Benchmark for Ag6Si2O7 (P2/c)

### Volume
| source | value | notes |
|---|---|---|
| HSE | 13.98 Å³/atom | calculated |
| GGA-PBEsol | 13.09 Å³/atom | calculated |
| r²SCAN | 13.43 Å³/atom | calculated |
| PET-MAD-S 1.6 (machine-learned potential) | 13.38 Å³/atom | calculated |
| SevenNet-0 (machine-learned potential) | 14.13 Å³/atom | calculated |
| measured | 13.57 Å³/atom | diffraction |

### Density
| source | value | notes |
|---|---|---|
| r²SCAN | 6.72 g/cm³ | calculated |
| HSE | 6.46 g/cm³ | calculated |
| measured | 6.58 g/cm³ | monoclinic, single crystal |